C6H10ClNO (C2/c): calculated and measured properties

Volume: calculated: r2SCAN+rVV10 9.05 Å³/atom | lab: 9.79 Å³/atom (293 K, diffraction)